First-principles data

TPSSh run on YTaN₂O in P4mm, tetragonal (remark: doubtful: the step to a band edge, which was taken from another method's bands, may not hold here) finished: calculated band gap = 1.97 eV; vs experimental value: YTaN2O (alloy, Pnma): band gap 2.1 eV (diffuse reflectance)
MACE-MPA-0 (machine-learned potential) run on B2 CoFe (remark: without LO-TO splitting) finished: top optical phonon = 223 cm-1
HSE06 hybrid DFT run on A15 Ti₃Ir finished: volume = 15.5 Å³/atom; vs experimental value: volume 15.71 Å³/atom (diffraction)
r2SCAN-L run on K₂TcF₆ in P-3m1, trigonal, lattice parameters set to Ag₂TcF₆ values (remark: doubtful: the average over energy may be far from the value at the Fermi level itself, and can even change the other way) finished: density of states within about 0.2 eV of the Fermi level = 1.661 states/eV per atom
SevenNet-l3i5 (machine-learned potential) run on Al₂Ti₂O₇ in C2/m, monoclinic finished: lowest optical phonon at the zone centre (negative if imaginary) = -195.5 cm⁻¹
HISS run on BaCdIrZn₆ in P3m1, trigonal finished: density of states within about 0.2 eV of the Fermi level = 0.369 states/eV per atom
r2SCAN meta-GGA run on C10H6F2AuI4N2 in P-1 (remark: doubtful: the average over energy may be far from the value at the Fermi level itself, and can even change the other way) finished: density of states within about 0.4 eV of the Fermi level = 0.109 states/eV per atom
r2SCAN meta-GGA run on Hf₂Zr₇C₆ in P1, triclinic finished: density = 7.608 g/cm³, mean distance to the nearest neighbour = 2.277 Å, lattice constant a = 5.764 Å, lattice constant b = 5.764 Å, lattice constant c = 8.325 Å, mean distance from the Zr site to its first shell of neighbours = 2.318 Å
DFT (PBEsol) run on ZnMnGe in P4/nmm, tetragonal (remark: not the ground state) finished: lowest optical phonon at the zone centre (negative if imaginary) = 100.7 cm⁻¹
r2SCAN meta-GGA run on Fe₆PtGe in P4/mmm, tetragonal (remark: doubtful: it includes the strain energy of another functional's geometry) finished: energy of formation = -0.07 eV/atom
r2SCAN+D3(BJ) run on MoNbS₄ in Pmmn, orthorhombic finished: energy of formation = -1.16 eV/atom
MACE-MPA-0 (machine-learned potential) run on PtHg7 in Fm-3m finished: elastic constant C11 = 33.28 GPa, elastic constant C12 = 32.45 GPa, elastic constant C44 = -9.91 GPa